Q: What does r2SCAN give for RbBa$_{2}$Bi$_{2}$O$_{7}$ (space group I4mm)?
A: The crystallographic density D$_{x}$ is 7.17 g/cm³, the E$_{compound}$ − E$_{competing}$ phases is 0 meV atom⁻¹, the atomization energy per atom is 4.33 eV atom⁻¹ and the D(E$_{F}$) is 0.11 per eV per atom.

Task: estimate the r2SCAN result for A15 Nb$_{3}$Ga (space group Pm-3n).
Answer: ΔE$_{f}$ -0.24 eV atom⁻¹

In experiments on LiGaGe (P63mc), the density is 4.84 g/cm³ (hexagonal, from lattice constants).
Q: What does r2SCAN give for LiGaGe (space group P6$_{3}$mc)?
A: The crystallographic density D$_{x}$ is 4.85 g/cm³, the E$_{compound}$ − E$_{competing}$ phases is 9 meV atom⁻¹, the atomization energy per atom is 3.08 eV atom⁻¹ and the D(E$_{F}$) is 0.01 per eV per atom.

Task: estimate the r²SCAN+U+rVV10 result for Ga$_{2}$Si$_{2}$O$_{7}$ (space group C2/m) (no spin).
Answer: volume 10.3 Å³/atom

Task: estimate the r²SCAN+rVV10 result for TlHPO$_{3}$ (space group P2$_{1}$/c).
Answer: ΔE$_{f}$ -1.65 eV atom⁻¹

Task: estimate the r2SCAN result for Y2Rh3In (space group R-3m).
Answer: net magnetic moment μ 0.00 μB per atom

Task: estimate the r2SCAN result for HfOSe (space group P2$_{1}$3).
Answer: lattice thermal conductivity κ$_{a}$ at room temperature from r2SCAN BTE calculations 7.93 W/(m K), b-axis κ$_{l}$ at room temperature obtained by solving the BTE with the r²SCAN functional 7.93 W/(m K), c-axis lattice thermal conductivity at room temperature from the Boltzmann transport equation with r2SCAN 7.93 W/(m K), phonon MFP at 50% of cumulative κ$_{L}$ at room temperature from the Boltzmann transport equation with r2SCAN 57.9 nm, average LTC at room temperature excluding isotope scattering, from r2SCAN Boltzmann transport calculations 8.11 W/(m K) and r2SCAN BTE 4ph share of heat-carrying phonon scattering at room temperature 2.9 %

Task: estimate the r2SCAN result for Fe$_{13}$Ga$_{3}$ (space group Amm2).
Answer: hyperbolic bandwidth 0.00 eV, chroma in the L*a*b* color space 4, perceptual lightness L* 78, a* (+ red, − green) 2, b* 3 and lowest of the three principal plasma energies 4.14 eV

Q: What does a learned potential, harmonic, on a structure that the potential relaxed and DFT didn't give for La$_{7}$Rh$_{5}$ (space group C2/m)?
A: The lowest Γ-point optical phonon frequency from a machine-learned potential (negative if imaginary) is 26 cm⁻¹, the highest Γ-point phonon frequency without LO-TO splitting (machine-learning potential) is 148 cm⁻¹, the lowest phonon frequency at cell-doubling wavevectors from a machine-learning potential (negative if imaginary) is 17 cm⁻¹, the largest imaginary phonon frequency from a machine-learning potential (given as negative, 0 if none) is 0 cm⁻¹, the upper limit of the phonon spectrum predicted by an ML potential is 154 cm⁻¹ and the average phonon frequency from a machine-learning interatomic potential is 91 cm⁻¹.

Task: estimate the r2SCAN result for ThFe$_{4}$Co(11-21) (space group P-6m2).
Answer: surface energy 1.99 J/m^2

Task: estimate the DD-RSH-CAM with spin-orbit coupling result for CuMg$_{2}$InS$_{4}$ (space group I-42m).
Answer: computed energy gap 3.34 eV

Q: What does r²SCAN+D4 give for HfS$_{2}$Cl$_{2}$ (space group C2/m)?
A: The rigidity modulus is 14 GPa and the E-modulus is 36 GPa.

Task: estimate the r²SCAN+rVV10 result for C11b Ti$_{2}$Pd.
Answer: ΔE$_{f}$ -0.45 eV atom⁻¹

Task: estimate the HSE06, of the electrons alone, at long wavelengths result for double perovskite barium lutetium tantalate.
Answer: refractive index (RI) 2.025 and n$_{max}$ − n$_{min}$ 0.000

Task: estimate the HSE06 result for ScIn$_{3}$S$_{6}$ (space group I4$_{1}$/amd).
Answer: computed energy gap 1.77 eV

Q: What does r2SCAN give for La$_{3}$Si$_{6}$N$_{11}$ (space group P4bm)?
A: The incompressibility is 163 GPa.

Task: estimate the DD-r²SCANH with spin-orbit coupling result for Zn$_{3}$Ti$_{2}$O$_{7}$ (space group Cmc2$_{1}$).
Answer: computed energy gap 4.58 eV

Task: estimate the r²SCAN+rVV10 result for MgHgCd$_{2}$S$_{4}$ (space group Pmn2$_{1}$).
Answer: incompressibility 62 GPa

Q: What does r2SCAN give for AcTiO3 (space group Pm-3m)?
A: The largest atomic magnetic moment is 0.33 μB, the volume magnetization μ$_{0M}$ is 0.00 T, the absolute spin polarisation at the Fermi level is 0.00 % and the FM stabilisation energy against the most favourable competing order is -8 meV per magnetic atom.

Q: What does r2SCAN give for L12 NaPb$_{3}$?
A: The ΔE$_{f}$ is -0.16 eV atom⁻¹.

Task: estimate the HSE06 result for CaMgS$_{2}$ (space group R-3m).
Answer: volume 20.2 Å³/atom

Task: estimate the r²SCAN+rVV10, at 300 K with vibrations result for Mg2ZnS3 (space group Cc).
Answer: mean atomic volume at room temperature (r²SCAN, lattice vibrations included) 21.59 Å³/atom

Q: What does r2SCAN give for Pr$_{2}$C$_{2}$H (space group C2/c)?
A: The lowest principal value of ρ$_{e}$-ph at room temperature from r2SCAN with any correction for spin-orbit interaction is 53.87 micro-ohm cm.

Task: estimate the strained cells' levels (r²SCAN, without spin-orbit coupling) result for Bi$_{2}$OSe$_{2}$ (space group P4/nmm) (temperature: 900, bands: hse06, carriers: holes, doping: 19).
Answer: valence-band deformation potential 2.9 eV

Task: estimate the r²SCAN+rVV10 result for Y$_{3}$Te$_{2}$S (space group P-3m1).
Answer: incompressibility 75 GPa

In experiments on LaAlO3 (R-3c), the bulk modulus is 195.8 GPa (average of Carpenter et al.'s measured elastic constants).
Q: What does r²SCAN+rVV10 give for rhombohedral lanthanum aluminate?
A: The incompressibility is 206 GPa.

Q: What does Boltzmann equation in r²SCAN give for chalcopyrite silver aluminum sulfide?
A: The proportion of κ$_{L}$ due to wave-like phonon tunnelling at room temperature (Boltzmann equation, r2SCAN) is 14.80 %, the lattice thermal conductivity anisotropy ratio κ$_{max}$/κ$_{min}$ at room temperature (BTE, r2SCAN) is 1.10, the minimum over directions of the lattice thermal conductivity κ$_{l}$ at room temperature from r2SCAN Boltzmann transport is 1.09 W/(m K), the r2SCAN BTE mode-averaged phonon linewidth normalized by frequency at room temperature is 4.22 % and the average lattice thermal conductivity at room temperature (r2SCAN) is 1.16 W/(m K).

Task: estimate the isotropic Eliashberg theory in PBEsol result for Zr$_{3}$NbC$_{4}$ (space group R-3m).
Answer: superconducting critical temperature T$_{c}$ from the isotropic Eliashberg equations 2.6 K

In experiments on CaWO4 (I41/a), the thermal conductivity is 4.6 W/(m K) (single crystal).
Task: estimate the Boltzmann equation in the hybrid HSE06 result for CaWO4 (space group I41/a) (temperature: 300).
Answer: orientationally averaged κ$_{ph}$ at room temperature from the BTE with HSE06 force constants 2.38 W/(m K), min. principal κ$_{L}$ (300 K, BTE, HSE06) 2.30 W/(m K), lattice thermal conductivity anisotropy ratio κ$_{max}$/κ$_{min}$ at room temperature (BTE, HSE06) 1.05, mean frequency-normalised phonon linewidth at room temperature from HSE06 Boltzmann transport 3.16 % and κ$_{C}$/(κ$_{P}$ + κ$_{C}$) at room temperature (phonon BTE, HSE06) 14.61 %

Q: What does r2SCAN give for TlAlTe$_{2}$ (space group I4/mcm)?
A: The optical dielectric constant is 9.74.

Measurements on TiO2 (Pbca) find a band gap of 3.0 eV (brookite).
Task: estimate the HSE06+D3 result for brookite TiO2 (space group Pbca).
Answer: computed energy gap 3.90 eV

Q: What does r2SCAN give for Ba$_{2}$LaAgF$_{8}$(112) (space group I4/mmm)?
A: The IP is 6.10 eV.